| Formula | Symmetry | System | Functional | Remark | Result | measured |
|---|---|---|---|---|---|---|
| Al6N2P3As | Cm | - | HSE06 | - | calculated widest gap in the density of states around E_F 1.385 eV; calculated E_LUMO − E_HOMO 1.385 eV | - |
| rhombohedral Bi2O6PdSr | R3, rhombohedral | sodium atom occupying a strontium lattice site, 1/4 substitution | RS-DDH | doubtful | calculated widest gap in the density of states around E_F 1.095 eV | - |
| CdGeP2 chalcopyrite | - | palladium atom occupying a germanium lattice site, with 6.25% palladium | HSE06 | - | calculated widest gap in the density of states around E_F 0.647 eV; net spin magnetization integrated over the cell 2 Bohr magnetons; maximum spin magnetic moment on a single atom 0.496 Bohr magnetons | undoped CdGeP2 (I-42d): band gap = 1.8 eV (0 K) |
| trigonal CsKNaP | P-3m1, trigonal | neutral potassium-on-sodium antisite defect, periodic cell with 32 atoms | HSE06 | - | calculated widest gap in the density of states around E_F 0.903 eV; calculated E_LUMO − E_HOMO 0.903 eV | - |
| orthorhombic Br3ClGeRb2 | Immm, orthorhombic | neutral missing chlorine atom, periodic cell with 35 atoms | DD-r2SCANH | doubtful: the k-mesh, or the interpolation on it, may be too coarse | calculated widest gap in the density of states around E_F 1.740 eV; calculated E_LUMO − E_HOMO 0.000 eV; net spin magnetization integrated over the cell 0.000 Bohr magnetons; maximum spin magnetic moment on a single atom 0.000 Bohr magnetons | - |
| monoclinic Ga2STe | Cm, monoclinic | silicon atom occupying a gallium lattice site (site 1 of 6), 1/18 substitution | PBEsol+D3 | - | calculated widest gap in the density of states around E_F 1.106 eV; calculated E_LUMO − E_HOMO 0.000 eV | - |
| tetragonal Cd2HgMgTe4 | I-42m, tetragonal | neutral mercury-on-magnesium antisite defect, periodic cell with 40 atoms | M06 | - | calculated widest gap in the density of states around E_F 1.956 eV; calculated E_LUMO − E_HOMO 1.956 eV | - |
| cubic MgO2 | Pa-3, cubic | iridium atom occupying a magnesium lattice site, 1/8 substitution | PBEsol | - | calculated widest gap in the density of states around E_F 1.019 eV; calculated E_LUMO − E_HOMO 0.000 eV | MgO2 (Pa-3): optical gap = 4.41 eV (nanostructure, UV-Vis absorption) |